Computed values

2H-WS2 (P63/mmc), -1% biaxial strain in the (0001) plane
functional: r2SCAN+D3(BJ)
remark: without LO-TO splitting
highest zone-center phonon frequency: 448 cm-1
experiment: unstrained WS2 (P63/mmc): highest zone-centre phonon = 438.3 cm⁻¹ (powder, 300 K, infrared reflectance)

ReFePd (P3m1), on the lattice of ReFeNi
functional: DFT (PBEsol)
remark: without LO-TO splitting
highest zone-center phonon frequency: 365 cm-1